First-principles data

Compound	Space group	Case	measured	Functional	V_PBEsol [Å3/atom]	Energy of formation ΔE_f (GGA-PBEsol) [eV per atom]
Ba2La3As4	R-3m	compare: mixture	-	GGA-PBEsol	34.80	-1.304
LaMgAl	Imma	compare: mixture	-	GGA-PBEsol	24.04	-0.301
YAuSi	P6_3/mmc	compare: elements	YAuSi (P63mc): volume = 20.03 Å³/atom (diffraction)	GGA-PBEsol	19.90	-0.905
Sc4N2S3	C2/m	compare: mixture	-	GGA-PBEsol	16.94	-1.968